Calculations on hexagonal Sc3RhIn3Si2 in P-62m with PET-OMAD-S (machine-learned potential) (remark: without LO-TO splitting) yield an ω_max(Γ) of 319 1/cm.

With DFT-PBEsol, we obtain for CrB2 in P63/mmc (remark: without LO-TO splitting) an ω_max(Γ) of 1063 1/cm.

Calculations on rhombohedral aluminum carbide with DFT-r2SCAN (remark: without LO-TO splitting) yield an ω_max(Γ) of 886 1/cm. In experiments on it, the highest zone-centre phonon is 864.4 cm⁻¹ (powder, Raman).

With r²SCAN+D3(BJ), we obtain for monoclinic SnCl3 in C2/m (pressurized to 6 GPa) (remark: doubtful: the cells may differ in a second way, such as a distortion that only some of them made, so their differences needn't come from the stated change; without LO-TO splitting) an ω_max(Γ) of 381 1/cm.

Calculations on tetragonal SrCuPb in I41md with HSEsol (remark: without LO-TO splitting) yield an ω_max(Γ) of 173 1/cm.

With DFT-PBEsol, we obtain for CaCdO2 in R-3m (remark: without LO-TO splitting) an ω_max(Γ) of 454 1/cm.

With DFT-r2SCAN, we obtain for Au2CrO2 in P-3m1 (+1% biaxial strain in the (0001) plane, other dimensions held) (remark: without LO-TO splitting) an ω_max(Γ) of 563 1/cm.

With DFT-r2SCAN, we obtain for tetragonal AuGa2AlAs4 in I-42m (remark: without LO-TO splitting) an ω_max(Γ) of 330 1/cm.

With DFT-r2SCAN, we obtain for monoclinic strontium superoxide in C2/c (remark: without LO-TO splitting) an ω_max(Γ) of 1233 1/cm.

With DFT-HSE06, we obtain for tetragonal SrCuGa3 in I4mm (remark: without LO-TO splitting) an ω_max(Γ) of 189 1/cm.

Calculations on Ti4S5Te3 in P3m1 (+2.4% uniaxial strain along [11-20]) with rVV10 (remark: without LO-TO splitting) yield an ω_max(Γ) of 336 1/cm.

Calculations on tetragonal LaPdInGa2 in I-4m2 with DFT-PBEsol (remark: without LO-TO splitting) yield an ω_max(Γ) of 234 1/cm.

With DFT-PBEsol, we obtain for tetragonal Ge13C in I-4m2 ((001)-plane biaxial strain: -1%) (remark: without LO-TO splitting) an ω_max(Γ) of 458 1/cm.

With DFT-r2SCAN, we obtain for rhombohedral Sn5S2Se2Te in R3m (at the lattice parameters of Ge5S2Se2Te) (remark: without LO-TO splitting) an ω_max(Γ) of 228 1/cm.

Calculations on rhombohedral Ca2PI in R-3m with PET-OMAD-S (machine-learned potential) (remark: without LO-TO splitting) yield an ω_max(Γ) of 252 1/cm.

With DFT-PBEsol, we obtain for tetragonal HfTiAuCu in P4mm (remark: without LO-TO splitting) an ω_max(Γ) of 257 1/cm.

Calculations on GaBNAs in P-6m2 with rev-vdW-DF2 (remark: without LO-TO splitting) yield an ω_max(Γ) of 908 1/cm.

With r²SCAN+D3(BJ)-ATM, we obtain for trigonal BaMgAu2V2O8 in P-3 (remark: without LO-TO splitting) an ω_max(Γ) of 885 1/cm.

With MACE-MPA-0 (machine-learned potential), we obtain for rhombohedral Ga2PSb in R3m ((0001)-plane biaxial strain: +2.4%) (remark: without LO-TO splitting) an ω_max(Γ) of 345 1/cm.

Calculations on bismuthinite (Bi2S3) in Pnma (+1.5% biaxial strain in the (100) plane) with r²SCAN+D3(BJ) (remark: without LO-TO splitting) yield an ω_max(Γ) of 305 1/cm.

Calculations on Fe2P2O7 in C2/m with DFT-r2SCAN (remark: doubtful: the run may have ended in a false, metastable or unconverged electronic or spin state; without LO-TO splitting) yield an ω_max(Γ) of 1154 1/cm.

With MACE-MPA-0+D3(BJ) (machine-learned potential), we obtain for monoclinic CaH4Se2Br2 in C2/m (remark: without LO-TO splitting) an ω_max(Γ) of 2219 1/cm.

Calculations on tetragonal SrHfN2 in P4/nmm (at the lattice parameters of BaHfN2) with DFT-r2SCAN (remark: without LO-TO splitting) yield an ω_max(Γ) of 702 1/cm.

Calculations on tetragonal CdHg2SnTe4 in I-4 (at the lattice parameters of CdHg2ZnTe4) with MACE-MPA-0 (machine-learned potential) (remark: without LO-TO splitting) yield an ω_max(Γ) of 154 1/cm.